Simulation summary

| Compound | Symmetry | Case | Theory | Remark | Ionization energy [eV] | experimental value |
|---|---|---|---|---|---|---|
| HfZrTiS₆ | Cm, #8 | two-dimensional crystal, 2 layers | HLE16 | - | 7.93 | - |
| hexagonal LaBr3 | P63/m | (0001) surface, 6.7 Å film | HSE06 | - | 7.28 | - |
| Ca₂MgO₃ | Immm, #71 | (001) surface plane, 14.6 Å film | LDA | - | 3.77 | - |
| ordered AlP₀.₆As₀.₄ | Cm, #8 | (010) surface plane, 7.8 Å film | HSE06 | - | 6.09 | - |
| Cd3Se2Te | Cc | (010) surface, 11.4 Å film | vdW-DF-cx | - | 5.59 | - |
| ordered Sn₀.₇₅Ge₀.₂₅O₂ | Immm, #71 | (001) surface plane, 10.0 Å film | HSE06 | - | 8.19 | - |
| full-Heusler Ba₂AuSb | - | (110) surface plane, 8.6 Å film | r2SCAN+D3(BJ) | - | 3.17 | - |
| Hf₄ZrSe₈Te₂ | - | neutral Zr on the Hf site (site 2 of 4) in a sheet, 30-atom cell | PBEsol | doubtful: the cell may not be fully relaxed | 5.10 | - |
| AgCrP2S6 | P2/c | sheet, 2 layers | LDA | not the ground state | 5.95 | - |
| CaSn₂Te₃ | P-3m1, #164 | (10-10) surface plane, 11.6 Å film | HSE06 | - | 5.05 | - |
| K₂NaNbSe₄ | I-42m, #121 | (100) surface plane, 15.9 Å film | HISS | doubtful: the cells may differ in a second way, such as a distortion that only some of them made, so their differences needn't come from the stated change | 6.50 | - |
| CrPS3Te | C2/m | sheet, 2 layers | HSE06 | - | 6.40 | - |
| Ga₃Al₃Sb₂PAs₃ | Cm, #8 | (010) surface plane, 18.4 Å film | r²SCAN | - | 5.15 | - |
| Hg2As3Br | C2/c | (100) surface, 8.0 Å film | HISS | - | 5.81 | - |
| CsRbCaCl₄ | I4mm, #107 | (100) surface plane, 8.0 Å film | HSE06 | - | 6.80 | - |
| Sr₃Cu₂O₅ | Immm, #71 | (010) surface plane, 7.8 Å film | vdW-DF-cx | - | 3.53 | - |
| Ag₂CdSiTe₄ | I-42m, #121 | (100) surface plane, 12.5 Å film | MS-PBEl | - | 5.51 | - |
| MgTiIrAl | F-43m, #216 | (110) surface plane, 4.4 Å film | HSE06 | - | 4.31 | - |
| ZrPbO₄ | I4₁md, #109 | (110) surface plane, 4.9 Å film | HSE06 | - | 8.66 | - |
| lead dioxide | Pnma, #62 | (100) surface plane, 4.1 Å film | WC | - | 7.19 | - |
| CdClI | - | F at the Cl position in a sheet, 1 in 12 | r²SCAN | doubtful | 6.70 | - |
| ordered MgS₀.₅Se₀.₅ | Pmmn, #59 | (010) surface plane, 16.0 Å film | LDA | - | 5.08 | - |
| RbTl2F7 | Cmmm | (100) surface, 6.9 Å film | r²SCAN | - | 8.97 | - |
| Ag2ZnF5 | Cmcm | (110) surface, 8.0 Å film | LDA | - | 6.91 | - |
| Rb₂LiAlF₆ | P-3m1, #164 | (11-20) surface plane, 8.8 Å film | HSE06 | - | 8.74 | - |
| Cs₂SiH₂F₄ | C2/m, #12 | (010) surface plane, 11.8 Å film | r²SCAN | - | 5.80 | - |
| vanadium oxytrifluoride | Cmc2₁, #36 | two-dimensional crystal, 1 layer | r2SCAN+D3(BJ) | - | 10.39 | - |
| ordered Mg₀.₅Hg₀.₅I | R-3m, #166 | (11-20) surface plane, 10.2 Å film | AM05 | - | 5.03 | - |
| SnGeBi4Te8 | Cm | sheet, 1 layer | rev-vdW-DF2 | doubtful | 5.34 | - |
| silver nickelate | C2/c, #15 | (001) surface plane, 9.9 Å film | HSE06 | - | 5.71 | - |
| rhombohedral tungsten disulfide | - | two-dimensional crystal, 2 layers | r2SCAN+rVV10 | doubtful | 5.53 | WS2 (R3m): ionisation energy = 5.74 eV (film, 1 layer) |
| NaMoO₃F | P2₁/m, #11 | (010) surface plane, 7.4 Å film | HSE06@PBE | - | 9.35 | - |